Calculated properties

Task: estimate the DFT-PBEsol result for zinc selenide ((001) biaxial strain, ε = -1%).
Answer: volume 22.1 Å3/atom
Experimentally, unstrained ZnSe (F-43m) has a volume of 22.76 Å³/atom (diffraction).

Task: estimate the SevenNet-l3i5 (machine-learned potential) result for GaBP₂ (space group P4̄m2).
Answer: arithmetic mean of the Voigt and Reuss shear moduli 57.26 GPa, modulus of elasticity (Hill average) 150.6 GPa, elastic tensor component C11 238.6 GPa, elastic tensor component C12 65.19 GPa, elastic tensor component C13 105.6 GPa and elastic tensor component C33 192.7 GPa